First-principles data

At the DFT-PBEsol level, the (010) surface of ZrO2 (space group C2/m) (7.4 Å film) shows an EA of 2.72 eV. Measurements on ZrO2 (phase not stated) find an electron affinity of 2.07 eV.
According to DFT-r2SCAN, the (100) surface plane of copper niobate (space group P-1) (3.6 Å thin film) (remark: not the ground state) has an EA of 5.27 eV.
According to r2SCAN+rVV10, the (010) surface plane of Rb2CaZn2Se4 (space group C2/m) (4.1 Å thin film) has an EA of 1.86 eV.
According to HISS, a thin (110)-oriented layer of RbScO2 (approximately 10 Å thick, indexed in the ordered unit cell, with K on the outermost Rb sites) has an EA of 1.22 eV.
According to DFT (LDA), the (010) surface plane of NaSnF2Br (space group P2_1/m) (8.1 Å thin film) has an EA of 2.63 eV.
At the BLYP level, the (11-20) surface plane of RbCrSe2 (space group R3m) (5.7 Å thin film) shows an EA of 2.48 eV.
According to r2SCAN+rVV10, the (11-20) surface plane of PbAl2ZrO6 (space group P-3m1) (3.4 Å thin film) has an EA of 2.37 eV.
According to HISS, the (11-20) surface plane of ordered Mg0.25Cd0.5Zn0.25Se (space group P3m1) (10.5 Å thin film) has an EA of 3.73 eV.
At the r2SCAN+SOC level, the (001) surface of Ra2PdO3 (space group Immm) (13.5 Å film) shows an EA of 1.77 eV.
According to DFT-PBEsol, the (11-20) surface plane of cadmium sulfide (space group R3m) (6.2 Å thin film) has an EA of 4.07 eV. In the lab, CdS (P63mc) shows an electron affinity of 432 kJ/mol (300 K).
At the DFT-PBEsol level, the (110) surface plane of InGeI3 (space group Cmcm) (8.3 Å thin film) shows an EA of 3.70 eV.
At the DFT-PBEsol level, the (100) surface of Ba2HgAsBi (space group Cmc21) (4.8 Å film) shows an EA of 1.93 eV.
At the r2SCAN+D3(BJ) level, a 2D slab of ordered WS1.5Se0.5 (space group Pc) (2L) (remark: doubtful) shows an EA of 3.65 eV.
At the HISS level, the (11-20) surface of KTaO3 (space group R-3) (8.1 Å film) shows an EA of 1.54 eV.
At the DFT-HSE06 level, a 2D slab of SnZnS2 (space group P6_3mc) (1-layer) (remark: doubtful) shows an EA of 3.02 eV.
At the DFT-r2SCAN level, the (100) surface plane of ordered ZnSe0.4Te0.6 (space group Imm2) (4.2 Å thin film) shows an EA of 2.90 eV.
According to HSEsol, the (100) surface plane of Cs2N3Br (space group P4/mbm) (6.3 Å thin film) has an EA of 0.98 eV.
At the HSE06+D3 level, a 2D slab of zirconium diselenide (space group P6_3mc) (1-layer) shows an EA of 4.98 eV. In the lab, ZrSe2 (P-3m1) shows an electron affinity of 5.02 eV ((001) face, photoemission threshold minus known band gap).
At the TPSS level, the (100) surface plane of SrGeV2O8 (space group C2/m) (12.6 Å thin film) shows an EA of 5.01 eV.
According to optPBE-vdW, the (110) surface plane of Cs2KIrF6 (space group Fm-3m) (6.4 Å thin film) has an EA of 2.41 eV.
At the BEEF-vdW level, the (100) surface plane of TeSO4 (space group Ima2) (9.9 Å thin film) shows an EA of 4.57 eV.
According to HISS+SOC, the (110) surface plane of zinc blende beryllium polonide (6.2 Å thin film) has an EA of 3.76 eV.
According to DFT-HSE06, the (010) surface plane of ordered AlP0.6As0.4 (space group Cm) (3.9 Å thin film) has an EA of 3.50 eV.
According to r2SCAN+rVV10, the (100) surface of Ni2Ge3O8 (space group C2/m) (9.4 Å film) has an EA of 3.74 eV.